Calculated properties

formula & symmetry & case & expt. & theory & remark & mean atomic volume [Å3/atom] \\
\hline
FeTaN$_{4}$ & #18 & - & - & PET-OMat-S (machine-learned potential) & - & 9.1 \\
GaSc$_{4}$SeS$_{2}$ & #10 & - & - & DFT-LDA & - & 17.9 \\
Mg$_{5}$CaAs$_{4}$ & #164 & - & - & HSE06 hybrid DFT & - & 22.2 \\
CrLiTl$_{2}$H$_{6}$ & #164 & - & - & WC & - & 12.3 \\
Y$_{4}$GeBiSe$_{2}$ & #74 & Imma atomic arrangement with 62% mixed pairs & - & DFT (PBEsol) & - & 25.5 \\
Ag$_{8}$SbP$_{2}$ & #12 & - & - & DFT (PBEsol) & - & 18.0 \\
tin dioxide & #227 & - & SnO2 (P42/mnm): volume = 11.97 Å³/atom (diffraction) & DFT (PBEsol) & - & 15.0 \\
FeTa$_{4}$P & #124 & +1.2% equibiaxial strain in (001) & - & SevenNet-l3i5 (machine-learned potential) & - & 15.9 \\
V4Zr & I4/m & - & - & PET-OMat-S (machine-learned potential) & - & 15.4 \\
Pb$_{4}$S$_{2}$SeTe & #156 & - & - & r2SCAN meta-GGA & - & 37.2 \\
RuSe$_{4}$ & #12 & - & - & PET-OMat-S (machine-learned potential) & - & 21.5 \\
Ni$_{5}$Co$_{2}$Fe$_{2}$ & #12 & - & - & DFT (PBEsol) & - & 10.6 \\
AlAuTeSe & #99 & at 8 GPa & - & MACE-MPA-0 (machine-learned potential) & - & 21.0 \\
1T-tantalum disulfide & - & -1% strain applied along the [11-20] axis & unstrained TaS2 (Fmm2): volume = 35.06 Å³/atom (diffraction) & r2SCAN+D3(BJ) & - & 19.2 \\
Al$_{2}$InAs$_{3}$ & #8 & Imm2 configuration & - & DFT (PBEsol) & - & 24.5 \\
C6H8O4 & P-1 & - & volume = 9.30 Å³/atom (150 K, diffraction) & HSE06+D3 & - & 9.1 \\
SnRh$_{6}$Cr & #123 & - & - & DFT (PBEsol) & - & 13.9 \\
Hf2TaFe4Ge4 & Immm & - & - & r2SCAN meta-GGA & doubtful & 15.0 \\
NbInP$_{2}$O$_{8}$ & #12 & at 3 GPa & - & HSE06 hybrid DFT & - & 14.7 \\
CuLuO$_{2}$ & #194 & - & - & PBEsol+U+D3 & - & 14.3 \\
SnPb$_{5}$S$_{6}$ & #12 & - & - & WC & - & 25.7 \\
LiBiOSe & P4/nmm & - & - & HSE06 hybrid DFT & - & 17.6 \\
Ga$_{2}$Ni$_{4}$YLa & #187 & +1.2% equibiaxial strain in (0001) & - & SevenNet-0 (machine-learned potential) & - & 17.6 \\
ZnPb$_{2}$CdO$_{4}$ & #44 & - & - & r2SCAN+rVV10 & - & 17.8 \\